| formula | symmetry | system | theory | remark | result | measured |
|---|---|---|---|---|---|---|
| NbSe$_2$Br$_2$ | C2/m | +2.4% biaxial strain in the (001) plane | PBE+D3(BJ) | - | total energy per atom referenced to zero strain 9.110 meV per atom; average in-plane stress (σ$_{xx}$ + σ$_{yy}$)/2 (tensile > 0) 2.321 GPa | - |
| Al$_2$B$_4$N$_3$P$_3$ | Amm2 | - | HSEsol | - | calculated lowest direct bandgap 1.922 eV | - |
| SrCaSn$_2$O$_6$ | P4/mmm | - | rigid-ion Morse (force field) | without LO-TO splitting | top zone-centre optical mode 836 cm-1 | - |
| Cd2CrO4 | I4/mmm | - | PBE | - | E$_{form}$ -1.2 eV per atom | - |
| TiTaSiGe | Pmm2 | +2% uniaxial strain along [010], other dimensions held | LDA | - | DOS near E$_F$ (about ±0.2 eV) 0.561 states/eV per atom | - |
| Pb$_2$AlTaO$_6$ | P4/mmm | -0.5% biaxial strain in the (001) plane | PET-OMAD-S+D3(BJ) (machine-learned potential) | - | V/N 12 Å³ per atom | - |
| ordered W$_{0.5}$Mo$_{0.5}$Se$_2$ | - | two-dimensional crystal | SCAN | - | E$_{vac}$ − E$_{VBM}$ 5.4 eV | - |
| YSc2N3 | Immm | at 8 GPa | PET-OMAD-S (machine-learned potential) | - | frequency of the lowest Γ-point optical mode (negative values denote imaginary frequencies) 206.4 cm-1 | - |
| YGa$_2$N$_3$ | Cm | at 7.5 GPa | PBEsol | - | a 11.94 Å; b-axis length 3.338 Å; length of lattice vector c 7.929 Å; D$_{calc}$ 5.889 g/cm3; ⟨d$_{NN}$⟩ 1.960 Å; shortest Ga–neighbor distance in the first coordination shell 1.880 Å | - |
| gamma-copper(I) bromide | F$\bar{4}$3m | +3% biaxial strain in the (001) plane, other dimensions held | HSE06 | - | calculated lowest direct bandgap 1.189 eV | unstrained CuBr (F-43m): band gap 2.94 eV (298 K) |
| tetragonal Pb4SeSTe2 | P4/mmm, no. 123 | - | GFN1-xTB (tight binding) | - | Hill shear modulus 46.38 GPa; E$_{VRH}$ 120.3 GPa; single-crystal elastic constant C11 309.3 GPa; single-crystal elastic constant C12 -7.05 GPa; single-crystal elastic constant C13 -4.36 GPa; single-crystal elastic constant C33 300.4 GPa | - |
| orthorhombic perovskite barium titanate | - | -0.75% biaxial strain in the (010) plane | PBEsol | doubtful | hole effective mass (harmonic mean over directions) 1.246 m₀ | - |
| Ta2Si | I4/mcm | - | PBEsol | - | V/N 16 Å³ per atom | - |
| BaGaGeH | P3m1 | +4.5% biaxial strain in the (11-20) plane | PET-OMat-S (machine-learned potential) | - | frequency of the lowest Γ-point optical mode (negative values denote imaginary frequencies) 79.37 cm-1 | - |
| Li$_2$GaAlO$_4$ | C2/m | +2% biaxial strain in the (001) plane, other dimensions held | PBE+D3 | - | total energy per atom referenced to zero strain 6.369 meV per atom; average in-plane stress (σ$_{xx}$ + σ$_{yy}$)/2 (tensile > 0) 5.689 GPa | - |
| NaLiNb$_2$O$_6$ | R3 | +2.25% shear strain between [0001] and [1-100] | PBE | - | conduction-band effective mass 1.22 m₀ | - |
| TiWTaC3 | C2 | - | PET-OMat-S (machine-learned potential) | - | V/N 11 Å³ per atom | - |
| Ga$_2$AlP$_2$As | P3m1 | - | MACE-MPA-0 (machine-learned potential) | - | frequency of the lowest Γ-point optical mode (negative values denote imaginary frequencies) 72.99 cm-1 | - |
| Sr3ZrHfTiO9 | Amm2 | at 3 GPa | r2SCAN | - | V/N 13 Å³ per atom | - |
| cubic perovskite barium ruthenate | - | - | PBEsol | - | DOS near E$_F$ (about ±0.2 eV) 0.595 states/eV per atom; spin polarisation in the vicinity of the Fermi level 5.63 %; largest single-site spin moment (m$_{max}$) 1.112 μB | - |
| bismuth antimonate | Cmmm | +1.6% uniaxial strain along [010] | PBE | - | V/N 15 Å³ per atom | unstrained BiSbO4 (C2/c): volume 12.86 Å³/atom (293 K, diffraction) |
| ordered Hf$_{0.4}$Zr$_{0.6}$O$_2$ | R$\bar{3}$m | -3% uniaxial strain along [0001] | PET-MAD-S 1.6 (machine-learned potential) | - | V/N 11 Å³ per atom | - |
| RbCoPBr | Cc | - | r2SCAN | doubtful: it includes the strain energy of another functional's geometry | E$_{form}$ -0.7 eV per atom | - |
| TiWAl6 | P4/mmm | -2.4% biaxial strain in the (001) plane | EAM (force field) | without LO-TO splitting | top zone-centre optical mode 295 cm-1 | - |